First-principles data

| compound | symmetry | case | method | remark | result | measured |
|---|---|---|---|---|---|---|
| BaMn2F6 | P-31m | - | HLE17 | - | net magnetic moment μ 1.11 Bohr magnetons per atom | - |
| KGaOSe | Pmm2 | - | SevenNet-0 (machine-learned potential) | without LO-TO splitting | ω_max(Γ) 395 cm-1 | - |
| MgTiRh4Zn2 | P4/mmm | - | PET-OMAD-S (machine-learned potential) | - | volume per atom 13.7 Å³/atom | - |
| LaAlP2O6 | R-3m | P = 15 GPa | MACE-MPA-0+D3(BJ) (machine-learned potential) | - | volume per atom 10.5 Å³/atom | - |
| Pt3SeS3Te2 | P3m1 | P3m1 order with 17% unlike pairs | HSE06+D3(BJ) | - | calculated energy gap 0.00 eV | - |
| ordered GaSe0.5S0.5 | Cm | - | HSE06+D3 | - | Debye temperature from elastic constants 203.6 K | - |
| YSc2InN4 | P2/m | - | DFT (PBEsol) | without LO-TO splitting | ω_max(Γ) 610 cm-1 | - |
| Ni3Pt2Ga | Cmmm | - | DFT (PBEsol) | - | volume per atom 12.5 Å³/atom | - |
| Ti2Co7 | C2/m | - | r2SCAN+rVV10 | doubtful | calculated energy gap 0.00 eV | - |
| Li2BeSnSe4 | I-4 | P = 0.5 GPa | r2SCAN meta-GGA | - | mh* (harmonic average over directions) 0.540 mₑ | - |
| Y2OsPt3Si4 | P-4m2 | +1.2% (001) biaxial strain | r2SCAN meta-GGA | - | a-axis lattice constant 4.176 Å; c-axis lattice parameter 9.810 Å; ρ 10.34 g/cm³; average distance from each atom to its closest neighbor 2.571 Å; min. Si–1NN distance 2.403 Å; first-shell Si bond distance (max.) 2.446 Å | - |
| ZrPdSi | Pnma | +4.5% (001) biaxial strain | PET-MAD-S 1.6 (machine-learned potential) | - | volume per atom 17.4 Å³/atom | - |
| LiAlPb2O6 | P-31m | - | MACE-MPA-0 (machine-learned potential) | - | K0 133 GPa | - |
| C10Br8N2 | P21/c | - | r2SCAN+rVV10+SOC | - | volume per atom 20.4 Å³/atom | - |
| MnCo2Ga3 | P4/mmm | - | MS-B86bl | - | near-Fermi-level density of states (DOS, window half-width ≈ 0.2 eV) 0.374 states/eV per atom; DOS spin polarization near EF -5.72 %; largest on-site spin moment 2.532 Bohr magnetons | - |
| UCr2 | Fd-3m | - | r2SCAN meta-GGA | without LO-TO splitting | ω_max(Γ) 381 cm-1 | - |
| MgMnPd2 | R-3m | - | r2SCAN meta-GGA | - | net magnetic moment μ 0.00 Bohr magnetons per atom | - |
| Pt5Cu7 | Cm | - | DFT (PBEsol) | - | ρ 15.12 g/cm³; average distance from each atom to its closest neighbor 2.557 Å; a-axis lattice constant 11.22 Å; lattice parameter b 3.742 Å; c-axis lattice parameter 8.330 Å; angle between the a and c axes of the conventional cell 116.8 degrees | - |
| La2Cu2AlGa5 | Amm2 | - | PET-OMat-S (machine-learned potential) | - | volume per atom 19.5 Å³/atom | - |
| Mn12Si5 | R32 | - | r2SCAN meta-GGA | doubtful: it includes the strain energy of another functional's geometry | heat of formation -0.14 eV atom⁻¹ | - |
| LuFeC2 | P4/nmm | - | PET-OMat-S (machine-learned potential) | - | heat of formation -0.33 eV atom⁻¹ | - |
| ZrTi3Se6Te2 | P3m1 | - | HSE06 hybrid DFT | - | near-Fermi-level density of states (DOS, window half-width ≈ 0.4 eV) 0.218 states/eV per atom | - |
| Y8AsP3Sb4 | I4/mmm | - | WC | - | near-Fermi-level density of states (DOS, window half-width ≈ 0.4 eV) 0.135 states/eV per atom | - |
| Ca5Au4Al | P4/mmm | on the lattice of Ca5Au4In | r2SCAN meta-GGA | - | near-Fermi-level density of states (DOS, window half-width ≈ 0.2 eV) 0.656 states/eV per atom | - |
| NbCu3 | Fm-3m | - | TM | - | near-Fermi-level density of states (DOS, window half-width ≈ 0.2 eV) 0.375 states/eV per atom; mean Fermi speed 3.975 10⁵ m/s | - |
| MnTaMoIr | P-43m | - | PET-OMat-S (machine-learned potential) | - | GH 97.60 GPa; E_VRH 256.0 GPa; highest Gamma-point phonon wavenumber of the calculated cell 225.6 cm-1; ΔE vs. F-43m order 11.01 meV per atom; polycrystalline Poisson's ratio ν (Hill average) 0.311; isotropic aggregate VP 5.020 km/s | - |
| ZnSe | Fm-3m | - | r2SCAN-L | - | volume per atom 19.0 Å³/atom | ZnSe (F-43m): volume = 22.76 Å³/atom (diffraction) |
| K2LiSb | Cmcm | - | HSE06 hybrid DFT | - | heat of formation -0.55 eV atom⁻¹ | - |
| cinnabar CdTe | P3121 | - | DFT (PBEsol) | - | a-axis lattice constant 4.528 Å; c-axis lattice parameter 10.26 Å; ρ 6.561 g/cm³; average distance from each atom to its closest neighbor 2.836 Å | CdTe (sphalerite, F-43m): density = 5.8569 g/cm³ (298 K, X-ray density) |
| NaAgTlPO4 | I-4 | - | MACE-MPA-0 (machine-learned potential) | - | elastic constant C44 11.77 GPa; polycrystalline Poisson's ratio ν (Hill average) 0.398; isotropic aggregate VP 3.482 km/s; polycrystalline transverse sound velocity 1.432 km/s; Debye temperature from elastic constants 193.0 K | - |
| MnAlB | C2/m | ε_biax = +3.6% in the (001) plane, all other strains zero | HISS | - | calculated energy gap 0.77 eV | - |
| YRh2P2 | P4/nmm | -1% [001] uniaxial strain | r2SCAN meta-GGA | - | calculated energy gap 0.00 eV | - |